{"compound": "SnAl2", "space_group": "Immm, orthorhombic", "system": "(010) biaxial strain, ε = +1.6%", "method": "PBEsol+D3(BJ)", "electronic DOS in a window of about ±0.2 eV centered on the Fermi energy [states/eV per atom]": 0.470, "average vF [10⁵ m/s]": 13.66}
{"compound": "TaPbSe2", "space_group": "P-6m2, hexagonal", "system": "under uniaxial strain of -2% in the [11-20] direction", "method": "GGA-PBE", "electronic DOS in a window of about ±0.2 eV centered on the Fermi energy [states/eV per atom]": 0.397, "average vF [10⁵ m/s]": 5.082, "uniaxial stress (+ tensile, − compressive) [GPa]": -2.417}
{"compound": "LiRuIn2", "space_group": "Fm-3m, cubic", "method": "LDA", "electronic DOS in a window of about ±0.2 eV centered on the Fermi energy [states/eV per atom]": 0.480, "average vF [10⁵ m/s]": 6.592}
{"compound": "HfZrCN", "space_group": "R3m, rhombohedral", "system": "(0001) biaxial strain, ε = -2.25%", "method": "LDA", "electronic DOS in a window of about ±0.2 eV centered on the Fermi energy [states/eV per atom]": 0.240, "average vF [10⁵ m/s]": 8.388, "strain energy per atom [meV per atom]": 21.96, "mean biaxial stress (tension positive) [GPa]": -13.51}
{"compound": "Ga2NP", "space_group": "P3m1, trigonal", "method": "PBE+D4", "electronic DOS in a window of about ±0.2 eV centered on the Fermi energy [states/eV per atom]": 0.080}
{"compound": "NiAs-type FeO", "method": "r²SCAN", "electronic DOS in a window of about ±0.2 eV centered on the Fermi energy [states/eV per atom]": 0.670, "average vF [10⁵ m/s]": 2.047, "maximum site-projected spin moment [Bohr magnetons]": 3.517, "expt.": "FeO (Fm-3m): ordered moment = 4.03 μB (for Fe, for the composition Fe₀.₉₉O, at 8 K, by neutron diffraction, on a powder)"}
{"compound": "Pb4GeSn3", "space_group": "Cm, monoclinic", "method": "GGA-PBEsol", "electronic DOS in a window of about ±0.2 eV centered on the Fermi energy [states/eV per atom]": 0.198}
{"compound": "Sn2AsI", "space_group": "R-3m, rhombohedral", "system": "under an applied pressure of 6 GPa", "method": "LDA", "electronic DOS in a window of about ±0.2 eV centered on the Fermi energy [states/eV per atom]": 0.165, "average vF [10⁵ m/s]": 6.250}
{"compound": "hexagonal diamond Sn", "space_group": "P63/mmc", "method": "GGA-PBE", "electronic DOS in a window of about ±0.2 eV centered on the Fermi energy [states/eV per atom]": 0.055}
{"compound": "WMo3", "space_group": "Cmmm", "system": "-1.5% uniaxial strain along [010]", "method": "GGA-PBEsol", "electronic DOS in a window of about ±0.2 eV centered on the Fermi energy [states/eV per atom]": 0.605, "average vF [10⁵ m/s]": 7.234, "uniaxial stress (+ tensile, − compressive) [GPa]": -4.649}
{"compound": "In2B3As5", "space_group": "Imm2, orthorhombic", "method": "GGA-PBEsol", "electronic DOS in a window of about ±0.2 eV centered on the Fermi energy [states/eV per atom]": 0.038}
{"compound": "AgNiPI", "space_group": "R3m, rhombohedral", "method": "GGA-PBEsol", "electronic DOS in a window of about ±0.2 eV centered on the Fermi energy [states/eV per atom]": 0.544, "average vF [10⁵ m/s]": 3.366}